Calculated properties

compound  symmetry  case  measured  method  remark  result
NiSi (nickel monosilicide)  Pmmn  cell parameters taken from NiAl  unstrained NiSi (Pnma): band gap 0 eV (metallic, no gap)  hybrid DFT (HSE06)  -  computed band gap 0.0 eV
YLaRu2Sn2  P4mm  -  -  DFT-PBEsol  -  resistivity times mean free path, ρλ (in the basal plane) 18.83 10⁻¹⁶ Ω m²; resistivity times mean free path, ρλ (along c) 27.87 10⁻¹⁶ Ω m²; Poisson's ratio (Hill average) 0.318; longitudinal speed of sound in a polycrystal 3.987 km/s; transverse speed of sound in a polycrystal 2.058 km/s; elastic Debye temperature 240.1 K
Sc2AlIn3Se6  Cm  -  -  DFT (r2SCAN)  doubtful: the cells may differ in a second way, such as a distortion that only some of them made, so their differences needn't come from the stated change  computed band gap 1.0 eV
Mg₂LiTlSe₄  Cm  -  -  DFT (r2SCAN)  without LO-TO splitting  highest zone-center phonon 364 cm-1
CsNaMoCl₆  P312  (0001) plane strained biaxially by -2.4%  -  DFT-PBEsol  -  volume 33 Å³/atom
ordered SrPdSb₀.₇₅As₀.₂₅  Imm2  -  -  hybrid DFT (HSE06)  -  computed band gap 0.0 eV
ordered Zr₁.₅Ti₀.₅N  Amm2  -  -  vdW-DF  -  formation energy -1.4 eV/atom
ordered NbS₁.₅Se₀.₅  Pm  -  -  HSE06+D3(BJ)  -  computed band gap 0.0 eV
BN (boron nitride)  Fmm2  under biaxial strain of +2% in the (010) plane, other dimensions fixed  BN (hexagonal (h-BN), P63/mmc): smallest direct gap 6.4 eV (film, 300 K, photocurrent spectroscopy)  hybrid DFT (HSE06)  -  computed smallest direct gap 5.733 eV
Nb₂W₃Co₄  P3̄m1  -  -  AM05  -  density of states within about 0.2 eV of the Fermi level 1.258 states/eV per atom; spin polarisation near the Fermi level -26.13 %; largest spin moment on one atom 1.480 μB
HgZnSe2  Cm  at 4 GPa  -  evGW@r2SCAN  -  computed band gap 1.1 eV
LiCuInAlTe4  I-4  -  -  DFT (r2SCAN)  -  volume 30 Å³/atom
TiTaWRh  F4̄3m  -  -  DFT-PBEsol  doubtful  density of states within about 0.2 eV of the Fermi level 0.360 states/eV per atom
FrCs₃Br₄  Cmmm  -  -  PBEsol+D4+SOC  -  volume 46 Å³/atom
Ta₂RuAlN₂  P4/nmm  -  -  DFT-PBEsol  -  density 11.52 g/cm³; mean distance to the nearest neighbour 2.219 Å; lattice constant a 2.947 Å; lattice constant c 17.19 Å; mean distance from the Ru site to its first shell of neighbours 2.114 Å
CaMgZn₂Al  I4̄m2  -  -  SG4  -  formation energy -0.2 eV/atom
SbGaO2S  P4mm  -  -  DFT (LDA)  -  volume 15 Å³/atom
In3AlO6  P-6m2  -  -  MACE-MPA-0 (machine-learned potential)  -  bulk modulus 163 GPa
Nb2Cr3Mo  R-3m  +0.5% biaxial strain in the (0001) plane  -  PET-OMat-S (machine-learned potential)  -  volume 15 Å³/atom
As₂Te₂Se  P2₁/m  -  -  MS1  doubtful  density of states within about 0.2 eV of the Fermi level 0.229 states/eV per atom
ScZr4Tl  Cmmm  -  -  DFT (r2SCAN)  -  density 7.368 g/cm³; mean distance to the nearest neighbour 3.087 Å; lattice constant a 4.441 Å; lattice constant b 14.54 Å; lattice constant c 4.286 Å; mean distance from the Tl site to its 12 nearest neighbours 3.234 Å
LaPtSi  I4₁md  (001) plane strained biaxially by -1.5%  -  DFT-PBEsol  without LO-TO splitting  highest zone-center phonon 346 cm-1
CoPdAg₂In  P3m1  (0001) plane strained biaxially by +0.8%  -  DFT-PBEsol  -  volume 18 Å³/atom
Ti6PdSb  Pm-3  -  -  DFT (r2SCAN)  -  formation energy -0.4 eV/atom